Calculated properties

[M05] rhombohedral ordered In0.5Al0.5N (R3m, rhombohedral): calculated max. energy gap near EF = 2.587 eV, calculated E_LUMO − E_HOMO = 2.587 eV; vs measured: In0.5Al0.5N (alloy, wurtzite, P63mc): optical gap 2.56 eV (film, sputtered on sapphire, degenerate n-type 10^20-10^21 cm-3, Burstein-Moss shifted)
[HSE06] rhombohedral ordered K0.5Na0.5PbBr3 (R3, rhombohedral), substitutional Al on the Pb site (AlPb) (site 1 of 2), 1-in-6 replacement: calculated max. energy gap near EF = 2.134 eV, calculated E_LUMO − E_HOMO = 0.439 eV, total spin magnetic moment of the cell = 1 Bohr magnetons, largest local magnetic moment (spin contribution) = 0.358 Bohr magnetons
[MS1] orthorhombic SnSrO3 (Imma, orthorhombic), substitutional K on the Sr site (KSr), 1-in-6 replacement: calculated max. energy gap near EF = 2.260 eV, calculated E_LUMO − E_HOMO = 0.000 eV; vs measured: SnSrO3 (Pnma): optical gap 3.88 eV (298 K, direct allowed transition, undoped, UV-visible absorption)
[DD-RSH-CAM] monoclinic ordered Cd0.75Zn0.25Se0.5Te0.5 (Pm, monoclinic): calculated max. energy gap near EF = 1.718 eV, calculated E_LUMO − E_HOMO = 1.718 eV
[HSE06] monoclinic AuKRbSb (P21/m, monoclinic), substitutional Ca on the Rb site (CaRb), 1-in-8 replacement: calculated max. energy gap near EF = 0.568 eV, total spin magnetic moment of the cell = 1 Bohr magnetons, largest local magnetic moment (spin contribution) = 0.038 Bohr magnetons
[r²SCAN+rVV10] orthorhombic Ag3PS4 (Pmn21, orthorhombic), substitutional Co on the P site (CoP), 1-in-4 replacement: calculated max. energy gap near EF = 0.874 eV, calculated E_LUMO − E_HOMO = 0.459 eV; vs measured: undoped Ag3PS4 (Pmn21): band gap 2.43 eV (powder, diffuse reflectance)
[HISS] tetragonal ordered Mg0.25Zn0.75Se (I-42m, tetragonal), substitutional Cd on the Zn site (CdZn) (site 1 of 2), 1-in-12 replacement: calculated max. energy gap near EF = 3.050 eV, calculated E_LUMO − E_HOMO = 3.050 eV
[SOGGA11-X] monoclinic Ba6S5Te (C2/m, monoclinic), substitutional Sb on the Te site (SbTe), 1-in-4 replacement (remark: doubtful): calculated max. energy gap near EF = 2.581 eV